Computed values

beta-N$_{4}$Si$_{3}$
functional: HSE06@PBE
computed smallest direct gap: 5.961 eV
experiment: N4Si3 (Fd-3m): band gap 4.85 eV (powder, soft X-ray emission and absorption)

Sc2BiO4Br, (101) film, about 7 Å thick (on the ordered crystal's own axes), with Se for the outermost O
functional: r2SCAN
computed smallest direct gap: 3.289 eV

monoclinic PtS$_{4}$Sn (C2/m), free-standing 2D crystal, 2 layers
functional: PBE0@PBE
computed smallest direct gap: 2.753 eV

anatase HfO2 (I41/amd), (100) surface, 8.0 Å film
functional: PBEsol
computed smallest direct gap: 4.529 eV
experiment: bulk HfO2 (phase not stated): smallest direct gap 5.9 eV

(11$\bar{2}$0) N-phase NaNbO$_{3}$ surface, 11.0 Å film
functional: HSE06@PBE
computed smallest direct gap: 4.423 eV
experiment: bulk NaNbO3 (Pbcm): smallest direct gap 4.45 eV (295 K, spectroscopic ellipsometry)

(001) rock-salt ClCs surface (Fm$\bar{3}$m), 13.8 Å film
functional: vdW-DF-C09
computed smallest direct gap: 5.076 eV
experiment: bulk ClCs (Pm-3m): band gap 8.3 eV

S$_{4}$SnZr, slab model of the (110) surface, about 8 Å thick ({100} on the underlying cubic axes), with Te for the outermost S
functional: PBE
computed smallest direct gap: 0.312 eV

P-Cu$_{2}$S$_{4}$W, free-standing 2D crystal, 1 layer
functional: HSE06
computed smallest direct gap: 2.880 eV